## orthorhombic MoRu<sub>3</sub>Ni<sub>2</sub> (Amm2, #38)
PBEsol results
volume: 12.8 Å³ per atom

## tetragonal HfTiGe (P4/nmm, #129), biaxially strained by +2% in the (110) plane
PBEsol results
volume: 17.7 Å³ per atom

## tetragonal ScZr<sub>4</sub>TiSn<sub>4</sub> (P4/m, #83)
r2SCAN results
volume: 22.5 Å³ per atom

## CsCl-type BaS, 3 GPa
PBEsol results
volume: 25.6 Å³ per atom
lab value: BaS (Fm-3m) at ambient pressure: volume = 32.58 Å³/atom (diffraction)

## monoclinic Zr<sub>4</sub>NiPt<sub>3</sub>Ge<sub>4</sub> (Pm, #6), uniaxial [010] strain of -1.5%
PBEsol results
volume: 16.3 Å³ per atom

## orthorhombic AlAsO<sub>4</sub> (Cmcm, #63)
SevenNet-l3i5 (machine-learned potential) results
volume: 10.9 Å³ per atom
lab value: AlAsO4 (P3121): volume = 13.61 Å³/atom (173 K, diffraction)

## trigonal TaTi<sub>2</sub>O<sub>6</sub> (P-31m, #162), ordered P-31m structure with 67% unlike-atom pairs
PBEsol results
remark: doubtful
volume: 10.6 Å³ per atom

## monoclinic Cu<sub>2</sub>ZnSi<sub>2</sub> (C2/m, #12), biaxially strained by -1% in the (001) plane
HSEsol results
volume: 14.2 Å³ per atom

## tetragonal Cs<sub>2</sub>InH<sub>5</sub> (P4/mmm, #123), uniaxial [110] strain of -1%
r2SCAN results
volume: 22.1 Å³ per atom

## tetragonal W<sub>5</sub>As<sub>4</sub> (I4/m, #87)
r2SCAN results
volume: 17.0 Å³ per atom

## rhombohedral PtCo<sub>3</sub>Ni (R3m, #160), uniaxial [010] strain of +0.75%
PBEsol results
volume: 11.7 Å³ per atom

## tetragonal Be<sub>2</sub>Hg<sub>3</sub>SSe<sub>4</sub> (I-4m2, #119)
r2SCAN results
volume: 23.4 Å³ per atom

## monoclinic SrScAgTe<sub>3</sub> (P2<sub>1</sub>/m, #11)
r2SCAN results
volume: 30.0 Å³ per atom

## rhombohedral LaAu<sub>2</sub>Sn (R-3m, #166)
PBEsol results
volume: 22.7 Å³ per atom

## trigonal WSTe (P3m1, #156)
rev-vdW-DF2 results
volume: 21.6 Å³ per atom

## orthorhombic RbNa<sub>2</sub>Bi (Pmmn, #59)
vdW-DF-cx results
remark: doubtful: it relaxed to a cell whose proportions differ from the given one's by over 8%
volume: 37.6 Å³ per atom

## monoclinic MnCrB<sub>8</sub> (P2/m, #10)
HSEsol results
volume: 7.0 Å³ per atom

## rhombohedral Hg<sub>2</sub>BiSbO<sub>6</sub> (R-3, #148)
PET-OMat-S (machine-learned potential) results
volume: 14.6 Å³ per atom

## C6Cl4O2 (P21/c)
SevenNet-l3i5+D3(BJ) (machine-learned potential) results
volume: 17.1 Å³ per atom
lab value: volume = 17.01 Å³/atom (100 K, diffraction)

## K3AlF6 (Fm-3m), -1% biaxial strain in the (001) plane
SevenNet-l3i5 (machine-learned potential) results
volume: 16.2 Å³ per atom

## trigonal CaSn<sub>2</sub>Te<sub>3</sub> (P-3m1, #164)
LDA results
volume: 30.8 Å³ per atom

## tetragonal LaNi<sub>2</sub>C<sub>4</sub> (I4<sub>1</sub>/amd, #141)
PBEsol results
volume: 10.9 Å³ per atom

## trigonal Mg<sub>2</sub>Hg<sub>3</sub>ZnS<sub>6</sub> (P3m1, #156), 1 GPa
r2SCAN results
volume: 23.4 Å³ per atom

## Ti5Ta (P-62m)
r²SCAN+SOC results
volume: 17.5 Å³ per atom

## rhombohedral VS<sub>2</sub> (R-3m, #166)
rVV10 results
remark: not the ground state; doubtful
volume: 18.9 Å³ per atom

## trigonal Gd<sub>2</sub>CN<sub>2</sub>O<sub>2</sub> (P-3m1, #164), biaxially strained by +0.75% in the (0001) plane
r2SCAN results
volume: 14.7 Å³ per atom

## tetragonal ordered Mn<sub>2</sub>CoSi<sub>0.5</sub>Ge<sub>0.5</sub> (P-4m2, #115)
PET-OMat-S (machine-learned potential) results
volume: 11.5 Å³ per atom

## orthorhombic Ca<sub>3</sub>Mg (Cmcm, #63)
MEAM (force field) results
volume: 37.0 Å³ per atom

## tetragonal Sc<sub>5</sub>Ru<sub>4</sub>Ga (P4/mmm, #123)
vdW-DF2 results
volume: 18.1 Å³ per atom

## tetragonal CsRb<sub>2</sub>MnO<sub>4</sub> (I-42m, #121)
rMS-RPBEl results
volume: 23.7 Å³ per atom

## rhombohedral Ag<sub>2</sub>Cu<sub>4</sub>Al (R3m, #160)
EAM (force field) results
volume: 14.4 Å³ per atom

## TiSTe (P3m1)
BEEF-vdW results
volume: 25.4 Å³ per atom